First-principles data

## K2VNbO6 (Fm-3m)
MACE-MPA-0 (machine-learned potential) results
remark: without LO-TO splitting
highest-frequency Γ mode without LO–TO splitting: 824 cm⁻¹

## HfAu2 (I4/mmm), at 8 gigapascals
r2SCAN meta-GGA results
remark: without LO-TO splitting
highest-frequency Γ mode without LO–TO splitting: 159 cm⁻¹

## Ba2YPaO6 (Fm-3m), at 2.5 gigapascals
r2SCAN meta-GGA results
lattice parameter along the a axis: 8.744 angstrom
mass density: 6.862 g cm⁻³
average nearest-neighbor distance: 2.350 angstrom
shortest bond length from Y to its first coordination sphere: 2.215 angstrom
first-shell Y bond distance (max.): 2.215 angstrom
volumetric change: -1.860 %
measured: Ba2YPaO6 (Fm-3m) at ambient pressure: a = 8.718 Å (X-ray powder camera)

## Ga2AlAs3 (Cm), Cm order with 50% unlike pairs
PBE+D3(BJ) results
remark: doubtful: it includes the strain energy of another functional's geometry
E_f: -0.34 eV/atom